MoSSe [P3m1]; HSE06@PBE; calculated width of the largest electronic gap close to E_F: 1.021 eV; calculated energy gap between occupied and unoccupied states: 1.021 eV; vs lab value: MoSSe (P3m1): band gap = 1.96 eV (film, 1 layer, 13 K, scanning tunnelling spectroscopy)
titanium(IV) oxide [P3121, trigonal], P dopant on an O site (P(O)), 1 in 18; PBE0; calculated energy gap between occupied and unoccupied states: 2.616 eV; total spin moment per cell: 1 μB; largest local magnetic moment (spin contribution): 0.411 μB
ordered LiTa0.5Nb0.5O3 [R3, rhombohedral], neutral F interstitial (F(i)), 40-atom cell; GGA-PBE; calculated width of the largest electronic gap close to E_F: 3.230 eV; calculated energy gap between occupied and unoccupied states: 0.000 eV
Ga2AlAs3 [Imm2], In substituting for Ga, 1 in 10; PBE0@PBE; calculated width of the largest electronic gap close to E_F: 2.191 eV; calculated energy gap between occupied and unoccupied states: 2.191 eV